DFT results

TiBaS3 [Pm-3m, No. 221] | HSE (remark: doubtful) | calculated band gap 0.38 eV; vs measured: TiBaS3 (hexagonal room-temperature phase, P63cm): band gap 0.3 eV (300 K, scanning tunnelling spectroscopy)
AlCo2Ti2 [Immm, No. 71] | vdW-DF3-opt1 | calculated band gap 0.00 eV
hexagonal MoTe2, applied [1-100]–[0001] shear of +6.75% | r2SCAN+rVV10 | calculated band gap 0.85 eV; vs measured: unstrained MoTe2 (2H (alpha), P63/mmc): band gap 0.96 eV (77 K, scanning tunneling spectroscopy)
Cd8Co4Mg4CaSr2Ba [I4/mmm, No. 139] | r²SCAN | calculated band gap 0.00 eV
VLuPO [Pmma, No. 51], +2% isotropic strain within the (100) plane | r²SCAN | calculated band gap 0.37 eV
PtZrSe3Te [Cm, No. 8], pressure: 1.5 GPa | MGGAC | calculated band gap 0.00 eV
Mo5Al2C2N [R-3m] | GGA-PBEsol | calculated band gap 0.00 eV
Au3V [Pm-3m, No. 221] | DFT-LDA | calculated band gap 0.00 eV
AlMn [Pm-3m, No. 221], +0.8% isotropic strain within the (001) plane | HSE | calculated band gap 0.00 eV
Al4Nb2Lu [I4/mmm, No. 139] | HSEsol | calculated band gap 0.00 eV
SnS2 [P2_1/c, No. 14] | HSE06+D3 | calculated band gap 3.05 eV; vs measured: SnS2 (P-3m1): band gap 2.22 eV (single crystal, n-type, grown by chlorine vapor transport)
Ba2SrSn3O9 [Cmmm] | HSE | calculated band gap 2.67 eV
BiZnPbH [P3m1, No. 156] | HSEsol | calculated band gap 0.00 eV
ZnHg2CdTe4 [R3m, No. 160], keeping the PbHg2ZnTe4 lattice | optPBE-vdW | calculated band gap 0.00 eV
FeBe4Si [F-43m, No. 216] | GGA-PBEsol | calculated band gap 0.72 eV
In2Ba2O5 [Ima2, No. 46] | GGA-PBEsol | calculated band gap 0.98 eV; vs measured: optical gap 2.94 eV (at an unstated temperature, by diffuse reflectance spectroscopy, on a polycrystal)
MnMg3O4 [Cmmm, No. 65] | N12-SX | calculated band gap 3.72 eV
TiGe [P4/mmm, No. 123] | HSE | calculated band gap 0.00 eV
Al4BAs4Sb [R3m, No. 160] | HSE | calculated band gap 0.00 eV
Ti2Mg2SrO7 [Cm, No. 8] | DD-RSH-CAM | calculated band gap 5.13 eV
Co4MoTi3 [R-3m, No. 166] | GGA-PBEsol | calculated band gap 0.00 eV
VMo2Se2Te4 [P3m1] | HISS | calculated band gap 0.00 eV
Sn2WS5Se [P3m1, No. 156] | rev-vdW-DF2 | calculated band gap 0.00 eV
C6H4BrNO [P21], at 3 GPa | HSE06+D3(BJ) | calculated band gap 2.30 eV
MgHg3S2Se2 [Fmm2] | HSE | calculated band gap 1.00 eV
CaHF [F-43m, No. 216] | DSH | calculated band gap 8.11 eV
HfCa6S8 [Fm-3m, No. 225], uniaxially strained by -3% along [111] | HSE | calculated band gap 3.13 eV
Po3Sb2 [R-3m, No. 166] | rev-vdW-DF2 | calculated band gap 0.00 eV
Hf2ScLiO6 [R3, No. 146], keeping the LiScPb2O6 lattice | HSE | calculated band gap 6.33 eV
WTe2 [P-6m2, No. 187], -1.5% biaxial strain parallel to (0001), zero out-of-plane strain | HSE | calculated band gap 1.33 eV; vs measured: WTe2 (1T'): band gap 0.06 eV (monolayer, film, epitaxial, approximate, spin-orbit gap, STS and ARPES)
TiMnF6 [P-1, No. 2] | HSEsol | calculated band gap 3.81 eV
Ru4TaNb3 [P4/mmm, No. 123] | HSE | calculated band gap 0.00 eV